Simulation summary

formula	space group	method	E_form [eV atom⁻¹]	experimental value
Se4Sn2Sr	Fdd2, #43	DFT-PBE	-0.8	-
CdCu3O12Ti4	Im-3, #204	r²SCAN+U	-2.3	-
Tm2CdS4	Fd-3m	optB88-vdW	-1.8	-
Cs2O4S	Pnma, #62	DFT-r2SCAN	-2.0	formation enthalpy -1443 kJ/mol (298 K)
niggliite (PtSn)	-	BEEF-vdW, with its ensemble's spread	-0.5	formation enthalpy -117 kJ/mol, or -0.607 eV per atom (give or take 0.022, at 298 K, by direct calorimetry)
ZrSe3	P21/m	r²SCAN+D3	-1.2	-
HgS8Sb4	C2/c, #15	DFT-PBE	-0.2	-
F2S3SnSr2	Pnma, #62	DFT-HSE06	-2.3	-
Pd3P2S8	P-3m1	DFT-HSE06	-0.4	-
H3LiO6Se2	Pc, #7	r²SCAN0	-1.1	formation enthalpy -1371.7 kJ/mol (single crystal, 298.15 K, solution calorimetry)
MnP-type PtGe	Pnma	rVV10	-0.4	formation enthalpy -90.79 kJ/mol (direct synthesis calorimetry)
B20 AlPt	-	PET-MAD (a learned potential that was trained on r²SCAN), at its own relaxed structure and not DFT's	-1.1	formation enthalpy -47.95 kcal/mol, or -1.04 eV/atom (298 K)
Cl7Nb3Se5	P21/m, #11	optB86b-vdW	-1.1	-
As3Sn4	R-3m, #166	optB88-vdW	-0.1	-
Co2MnSn	Fm-3m, #225	vdW-DF3-opt2	-0.1	formation enthalpy -62.41 kJ/mol (powder, 298 K, high-temperature direct synthesis calorimetry)
Na2SrGeS4	R3c	BEEF-vdW	-1.2	-
YbPO4	I41/amd	HSEsol	-3.1	formation enthalpy -1937 kJ/mol (powder, 298 K, oxide-melt drop solution calorimetry)
Ni2O4Si	Fd-3m, #227	PBE0	-2.1	formation enthalpy -1390 kJ/mol (powder, 298.15 K)
AlO3Pr	R-3c, #167	rVV10	-3.4	-
B2 AgMg	Pm-3m, #221	vdW-DF-cx	-0.2	formation enthalpy -37.6 kJ/mol, or -0.195 eV/atom (B2)
Ba2ClCsS4Sn	P21/c, #14	vdW-DF2	-1.8	-
EuPd2Si2	I4/mmm, #139	RPBE	-0.8	-
CsTmCdTe3	Cmcm	revPBE	-1.1	-
MnPd	Pm-3m, #221	SCAN	-0.5	-